Simulation summary

crystal  space group  case  observed  functional  computed smallest direct gap [eV]
α-lithium aluminium oxide  -  -  -  DFT (PBE)  6.303
orthorhombic copper antimony disulphide  Pnma  under uniaxial strain of +0.5% in the [001] direction  unstrained CuSbS2 (orthorhombic chalcostibite, Pnma): smallest direct gap = 1.41 eV (powder, UV-VIS-NIR diffuse reflectance)  hybrid DFT (HSE06)  1.850
trigonal CaMn2Sb2  P-3m1  biaxially strained by -0.8% in the (0001) plane  -  BLYP  0.638
trigonal ordered In0.5Ga0.5N  P3m1  biaxially strained by +2% in the (0001) plane  In0.5Ga0.5N (alloy, wurtzite, P63mc): band gap = 1.75 eV (film, 295 K, optical absorption)  DFT (PBE)  0.377
monoclinic Cs2PbSe3  C2/m  1.5 GPa  -  HSE06@PBE  0.994
cubic K3Bi  Fm-3m  -  -  DFT (r2SCAN)  0.800
monoclinic ordered GeS0.5Te0.5  Cm  -  -  WC  0.435
GeSi3  R3m  +2% biaxial strain in the (0001) plane, other dimensions held  -  GW (G0W0@PBE)  1.304
orthorhombic ordered Hf0.5Zr0.5O2  Cmmm  -  -  HSE06@PBE  5.593
rock-salt lithium bromide  -  -  band gap = 7.6 eV (NaCl structure)  GW (G0W0@LDA)  7.288
NaNbSeS  P-6m2  -1.5% uniaxial strain along [0001]  -  DFT-LDA  0.851
monoclinic ordered In0.25Al0.75N  Cm  -  -  HSE06@PBE  3.483